Ni2Sc7Te2 (space group Imm2, no. 44) (uniaxially strained by +1.5% along [100]) was studied in r²SCAN+rVV10, where its V/N equals 21.4 Å^3/atom.

Ag3CoC6N6 (space group P-31m, no. 162) was studied in DFT (PBEsol), where its formation energy from the elements equals 0.42 eV atom⁻¹.

Within LAK, Ta3Ti5 (space group R32) is found to have a density of states within about 0.2 eV of the Fermi energy of 1.331 states/eV per atom.

Within vdW-DF-cx, AlPtV (space group P6_3/mmc, no. 194) (using the MnPtAl cell parameters) is found to have a total magnetic moment per atom of 0.00 Bohr magnetons per atom.

Within AFQMC, CO2 (space group P42/mnm) (started as P42/mnm) is found to have a cohesion energy of 5.697 eV atom⁻¹.

C18H8B2N4O4 (space group P-1, no. 2) was studied in optB86b-vdW (remark: doubtful), where its conduction-band effective mass equals 2.54 m_e.

Within r2SCAN meta-GGA, Sc4Ba3O9 (space group R-3, no. 148) (biaxial ε_∥ = -2%, (0001) plane) (remark: doubtful: the cell's symmetry or starting geometry may have kept it from a lower structure) is found to have a ΔE vs. the undeformed cell of 12.17 meV atom⁻¹.

Within GW (G0W0 from HSE06), silver carbonate (space group P2_1/m, no. 11) (uniaxially strained by +2% along [001]) is found to have a theoretical E_g^dir of 3.611 eV.

Within HSE06 hybrid DFT, Li2LaYS4 (space group I-4m2) is found to have a theoretical energy gap of 3.06 eV.

SnRuLa3 (space group Fmmm, no. 69) was studied in PET-OMat-S (machine-learned potential), where its bulk modulus B equals 49 GPa.

Within TASK, FeMn3B3C (space group Pm, no. 6) (biaxial ε_∥ = +2.4%, (001) plane) is found to have a theoretical energy gap of 0.00 eV.

Within HSE06+BSE, KCO2H (space group Cmcm) (+2% biaxial strain in the (100) plane, other dimensions held) is found to have an E_B of the lowest-lying direct exciton of 3.805 eV, a spectral position of the lowest-energy bright exciton of 5.182 eV and a lowest photon energy hν with α ≥ 10 μm⁻¹ of 5.103 eV.

Within PBE0-1/3, orthorhombic Bi2Se3 (space group Pnma) (+0.75% shear strain between [010] and [001]) is found to have a theoretical E_g^dir of 2.636 eV. In the lab, unstrained Bi2Se3 (rhombohedral tetradymite, R-3m) shows a band gap of 0.22 eV (10 K, luminescence).

AlIn4Sb4As (space group I-4m2, no. 119) was studied in HSE06 hybrid DFT (remark: doubtful: it includes the strain energy of another functional's geometry), where its formation energy from the elements equals -0.25 eV atom⁻¹.

Within MACE-MPA-0 (machine-learned potential), β-Li3TaO4 (space group C2/c) (-2% uniaxial strain along [100]) is found to have a ΔE vs. the undeformed cell of 1.171 meV atom⁻¹ and a uniaxial stress (tension positive) of -1.950 GPa.

Within SevenNet-l3i5 (machine-learned potential), LiNaGeTeO6 (space group R3, no. 146) is found to have an isotropic shear modulus μ (Hill approximation) of 33.46 GPa, a Young's modulus (Voigt–Reuss–Hill average) of 83.77 GPa, an elastic stiffness constant C11 of 212.8 GPa, an elastic stiffness constant C12 of 87.92 GPa, an elastic stiffness constant C13 of 12.43 GPa and an elastic stiffness constant C33 of 40.32 GPa.

Within PET-OMat-S (machine-learned potential), Ni4Pd3Fe (space group I4/mmm, no. 139) is found to have an elastic stiffness constant C44 of 106.7 GPa, a Poisson's ratio (Hill) of 0.308, a v_L (polycrystal) of 5.257 km s⁻¹, a transverse sound velocity v_t of the polycrystalline aggregate of 2.768 km s⁻¹ and a Debye temperature Θ_D from the average sound velocity of 394.9 K.

aluminum antimonide (space group R-3m, no. 166) was studied in r2SCAN meta-GGA, where its density of states within about 0.2 eV of the Fermi energy equals 0.501 states/eV per atom and its average Fermi velocity equals 14.04 10⁵ m/s.

Within revTPSS, MoIrO5 (space group Amm2, no. 38) (under 8 GPa) is found to have a density of states within about 0.2 eV of the Fermi energy of 0.241 states/eV per atom.

Within DFT (PBEsol), FeCe2Ge4 (space group Amm2, no. 38) (uniaxially strained by +1% along [100]) is found to have a total magnetic moment per atom of 0.13 Bohr magnetons per atom.

Within MS0, Na2BrI (space group R-3m) is found to have a total energy with respect to the Imma structure of -5.77 meV atom⁻¹.

Within r2SCAN meta-GGA, YRuPd (space group Imma) is found to have a density of states within about 0.2 eV of the Fermi energy of 0.659 states/eV per atom.

Within SevenNet-l3i5 (machine-learned potential), Mn2IrIn (space group F-43m) is found to have a V/N of 15.2 Å^3/atom.

KCs3F4 (space group R3m, no. 160) was studied in PBE0, where its theoretical E_g^dir equals 7.708 eV.